Computed values

At the DFT-PBEsol level, antifluorite lithium telluride shows a CBM effective mass of 0.35 m_0.
At the DFT-r2SCAN level, stannite-type CZTSe (ε_[100] = +1.6%, uniaxial) shows an atomic volume of 23.2 Å³/atom. Experimentally, unstrained Cu2ZnSnSe4 (I-42m) has a volume of 22.93 Å³/atom (diffraction).
At the DFT-r2SCAN level, AlB2N3 in Cmc21 (at 12 GPa) shows a CBM effective mass of 0.83 m_0.
According to revTPSS, Na4FeO3 in Cc, no. 9 (ε_[001] = +1%, uniaxial) has a magnetic moment of 0.50 μB per atom.
According to DFT-r2SCAN, cubic silver phosphate (remark: without LO-TO splitting) has a top zone-centre optical mode of 973 cm⁻¹.
At the DFT-PBE level, monoclinic sodium carbonate ((100) biaxial strain, ε = +3.6%) shows a strain-induced change in total energy of 7.522 meV per atom and an average in-plane stress (tensile positive) of 2.876 GPa.
According to GFN1-xTB (tight binding), a sheet of NbSSe (+0.75% uniaxial strain in its plane, at right angles to a shortest lattice vector) has a DOS within ~0.2 eV of EF of 1.539 states/eV per atom, a strain-induced change in total energy of 0.241 meV per atom and an in-plane uniaxial stress (+ tensile, − compressive) of 0.306 N/m.
According to DFT-PBEsol, Cu5NiSn2 in Amm2, no. 38 (10 GPa) has a density of states at the Fermi energy of 0.368 states/eV per atom.
According to PW91, a two-dimensional crystal of GeBiSbTe4 has an ionization potential of 5.13 eV.
At the DFT-PBE level, ScAl3N4 in Cm, no. 8 (+2% biaxial strain parallel to (100), zero out-of-plane strain) shows a hole effective mass mh* harmonically averaged over directions of 2.853 m_0, a strain-induced change in total energy of 11.59 meV per atom and an average in-plane stress (tensile positive) of 7.888 GPa.
At the DFT-r2SCAN level, GaAlNP in Cm shows a distance from phosphorus to the closest atom in its first coordination shell of 2.229 Å and a maximum distance from P to its first-shell neighbors of 2.380 Å.
According to DFT (LDA), a two-dimensional crystal of PbSnO2 (+0.8% equibiaxial in-plane strain) has a CBM effective mass of 0.56 m_0.
According to DFT-PBEsol, hafnium germanate in I41/a, no. 88 (shear strain of +2.25% between the [100] and [001] directions) has a computed Eg^dir of 4.316 eV.
At the PBE+U level, Mn9Co2ZnO16 in C2, no. 5 shows a length of lattice vector a of 8.265 Å, a lattice parameter b of 8.190 Å, a c-axis lattice parameter of 9.441 Å and a lattice angle β of the conventional cell of 90.10 °.
According to DFT-r2SCAN, lithium lead iodide in Pm-3m, no. 221 has a computed Eg^dir of 1.677 eV.
At the PET-OMAD-S (machine-learned potential) level, PtNiSi in P63/mmc, no. 194 shows an atomic volume of 12.4 Å³/atom.